Computed values

WC-type MoP by GGA-PBE -> mean atomic volume 14.7 Å³/atom [experiment: volume 14.35 Å³/atom (diffraction)]
GaN₆Sc₅ (Amm2, no. 38) by HSE -> computed minimum vertical band gap 2.593 eV
NaLaW2O8 (I-4), +3% uniaxial strain along [001] by PET-OMat-S (machine-learned potential) -> strain energy Es 2.970 meV/atom, uniaxial stress (tension positive) 2.184 GPa
Ge₇Sn (P4̄3m, no. 215), with the lattice vectors of SnSi₇ by GGA-PBE -> B0 101 GPa
CaF₄Pb (R3̄m, no. 166) by PBE+D3(BJ) -> conduction-band effective mass 0.59 m₀
Ge₂LuO₆Ta (Fm3̄m, no. 225) by vdW-DF-C09 -> conduction-band effective mass 0.27 m₀
GeTeO4 (Cmmm) by mBJ -> conduction-band effective mass 0.83 m₀
MnCoF2Cl2 (Cmmm) by LDA -> mean atomic volume 14.3 Å³/atom